Q: What does DFT-r2SCAN give for ilmenite-type ZnTiO3 [R-3]?
A: The cell parameter a is 5.071 angstrom, the unit-cell edge length c is 13.87 angstrom, the density ρ is 5.199 g/cm³, the nearest-neighbor distance averaged over all atoms is 1.900 angstrom, the minimum first-shell coordination distance d_min of Zn is 2.019 angstrom and the longest Zn bond length in the first coordination shell is 2.228 angstrom.
In the lab, it shows a = 5.079, c = 13.927 Å (ilmenite) and a density of 5.12 g/cm³ (298 K).

Task: estimate the PET-OMAD-S+D3(BJ) (machine-learned potential) result for tetragonal LaVO4 (+3% strain applied along the [001] axis).
Answer: lattice thermal conductivity (κxx + κyy + κzz)/3 at 300 K 2.477 W m⁻¹ K⁻¹, phonon thermal conductivity perpendicular to the c-axis at 300 K 2.126 W m⁻¹ K⁻¹, c-axis phonon thermal conductivity κph at T = 300 K 3.180 W m⁻¹ K⁻¹ and directionally averaged lattice thermal conductivity at 300 K without isotope scattering 2.479 W m⁻¹ K⁻¹

Q: What does DFT-PBEsol give for orthorhombic SiS2 [Ibam, orthorhombic] (remark: without LO-TO splitting)?
A: The maximum zone-center phonon frequency (no LO-TO splitting) is 604 cm⁻¹.
Experimentally, SiS2 (bulk chain structure of edge-sharing tetrahedra, Ibam) has a highest zone-centre phonon of 630 cm⁻¹ (Raman).

Task: estimate the MACE-MPA-0+D3(BJ) (machine-learned potential) result for Mg2SiO4 [Fd-3m] (-3.6% biaxial strain in the (001) plane).
Answer: elastic strain energy 30.33 meV per atom and avg. in-plane stress (+ = tension) -15.31 GPa

Task: estimate the DFT-PBEsol result for orthorhombic Mn2InP2 [Cmmm, orthorhombic] (remark: not the ground state).
Answer: E_form -0.10 eV/atom

Task: estimate the GFN1-xTB (tight binding) result for In6NP4As [R3] (+2% biaxial strain in the (0001) plane).
Answer: elastic strain energy 7.026 meV per atom and avg. in-plane stress (+ = tension) 2.220 GPa

Task: estimate the DFT-r2SCAN result for CaZrSi2O7 [C2] (remark: without LO-TO splitting).
Answer: maximum zone-center phonon frequency (no LO-TO splitting) 1039 cm⁻¹

Q: What does DFT-PBEsol give for MgNb2O6 [C2/m]?
A: The density ρ is 4.583 g/cm³, the nearest-neighbor distance averaged over all atoms is 1.873 angstrom, the cell parameter a is 9.828 angstrom, the unit cell dimension b is 3.739 angstrom, the unit-cell edge length c is 6.682 angstrom and the lattice angle β of the conventional cell is 115.4 degrees.
In experiments on MgNb2O6 (columbite, Pbcn), the density is 5.04 g/cm³.

Q: What does DFT-r2SCAN give for monoclinic Sn4SSe2Te [P2/m, monoclinic]?
A: The lowest zone-center optical phonon frequency (negative if imaginary) is -91.26 cm⁻¹.

Q: What does DFT-PBEsol give for rhombohedral InGa5ScSb7 [R3m, rhombohedral] (constrained to the InGa5AlSb7 lattice) (remark: doubtful: the gap is so narrow that the bands may be crossed or inverted)?
A: The calculated electronic band gap is 0.07 eV.

Task: estimate the DFT-PBEsol result for tetragonal WNi4 [I4/m, tetragonal].
Answer: E_form -0.13 eV/atom

Q: What does DFT-HSE06 give for hexagonal Hf5Ta [P-62m, hexagonal] (remark: doubtful: differences from other cells or methods may come from unequal k-meshes, smearings or other settings)?
A: The density of states within about 0.2 eV of the Fermi energy is 0.836 states/eV per atom.

Q: What does DFT-r2SCAN give for monoclinic MgZnCd2Se4 [Cm, monoclinic]?
A: The hole conductivity effective mass (directional harmonic mean) is 0.350 m₀ and the highest Gamma-point phonon wavenumber of the calculated cell is 290.5 cm⁻¹.

Task: estimate the mTASK result for trigonal BaGaAs [P3m1, trigonal].
Answer: calculated smallest direct gap 1.164 eV

Task: estimate the DFT-PBEsol result for blue gold (AuIn2).
Answer: density of states within about 0.2 eV of the Fermi energy 0.343 states/eV per atom, ⟨vF⟩ 11.60 10⁵ m/s, Drude plasma energy ħω_p averaged over directions 7.382 eV and bulk resistivity × MFP, directional mean 11.17 10⁻¹⁶ Ω m²

Q: What does DFT-HSE06 give for Sr2N2F [C2/c] (remark: without LO-TO splitting)?
A: The maximum zone-center phonon frequency (no LO-TO splitting) is 1284 cm⁻¹.

Task: estimate the r2SCAN+rVV10 result for orthorhombic Rb3NaCuI5 [Imm2, orthorhombic].
Answer: electron effective mass 0.31 m₀

Task: estimate the r2SCAN0 result for orthorhombic Mg5S3SeTe [Imm2, orthorhombic] (0.5 GPa).
Answer: calculated electronic band gap 3.55 eV

Task: estimate the DFT-PBEsol result for tetragonal HfTiGe2Te2 [P4mm, tetragonal].
Answer: density ρ 8.784 g/cm³, nearest-neighbor distance averaged over all atoms 2.785 angstrom, cell parameter a 3.785 angstrom, unit-cell edge length c 8.271 angstrom and average nearest-neighbor distance at the 9-coordinate Hf site 2.902 angstrom

Task: estimate the AM05 result for tetragonal PtAu2 [I4/mmm, tetragonal] (remark: doubtful: it includes the strain energy of another functional's geometry).
Answer: E_form 0.05 eV/atom

Q: What does TPSS give for rhombohedral Li2TaNbO6 [R3, rhombohedral] (remark: doubtful: it includes the strain energy of another functional's geometry)?
A: The ΔH_mix relative to LiNbO3 (R3c) and LiTaO3 (R3c) is 2.084 meV per atom.

Task: estimate the HSE06+D3(BJ) result for trigonal HfTi2S6 [P-31m, trigonal] (remark: without LO-TO splitting).
Answer: maximum zone-center phonon frequency (no LO-TO splitting) 386 cm⁻¹

Q: What does DFT-HSE06 give for rhombohedral Sb [R-3m] (+1.5% biaxial strain in the (10-10) plane) (remark: without LO-TO splitting)?
A: The maximum zone-center phonon frequency (no LO-TO splitting) is 168 cm⁻¹.
In the lab, unstrained Sb (R-3m) shows a highest zone-centre phonon of 155.8 cm⁻¹ (single crystal, 7 K, femtosecond pump-probe reflectivity).

Q: What does DFT-PBEsol give for Zn3PdAg [C2/c]?
A: The E_form is -0.25 eV/atom.

Task: estimate the optB88-vdW result for tetragonal Ta2Zr2GeSi [P4mm, tetragonal].
Answer: E_form -0.21 eV/atom

Task: estimate the DFT-PBEsol result for monoclinic SiO2 [C2/m, monoclinic].
Answer: V/N 8.2 Å3/atom
When SiO2 (P3121) is measured, the volume is 12.58 Å³/atom (diffraction).

Q: What does GFN1-xTB (tight binding) give for Si7C [Amm2] (on the lattice of Ge7C) (remark: without LO-TO splitting)?
A: The maximum zone-center phonon frequency (no LO-TO splitting) is 434 cm⁻¹.

Task: estimate the DFT-PBEsol result for monoclinic La5Nb2O12 [C2/m, monoclinic].
Answer: V/N 15.2 Å3/atom

Task: estimate the DFT-PBEsol result for BaIrSiO6 [P312] (+2% uniaxial strain along [11-20], other dimensions held) (remark: doubtful; without LO-TO splitting).
Answer: maximum zone-center phonon frequency (no LO-TO splitting) 725 cm⁻¹

Task: estimate the HSE03 result for tetragonal HfTiMnAu [P4mm, tetragonal].
Answer: V/N 16.3 Å3/atom

Task: estimate the DFT-PBEsol result for GaAl5N6 [P3m1] (-3% uniaxial strain along [0001]).
Answer: lowest zone-center optical phonon frequency (negative if imaginary) 98.03 cm⁻¹, lattice thermal conductivity (κxx + κyy + κzz)/3 at 300 K 135.4 W m⁻¹ K⁻¹, phonon thermal conductivity perpendicular to the c-axis at 300 K 173.5 W m⁻¹ K⁻¹ and directionally averaged lattice thermal conductivity at 300 K without isotope scattering 139.9 W m⁻¹ K⁻¹

Q: What does DFT (LDA) give for rhombohedral Bi [R-3m, rhombohedral] (-1.5% strain applied along the [1-100] axis)?
A: The V/N is 33.6 Å3/atom.
When unstrained Bi (R-3m) is measured, the volume is 35.39 Å³/atom (diffraction).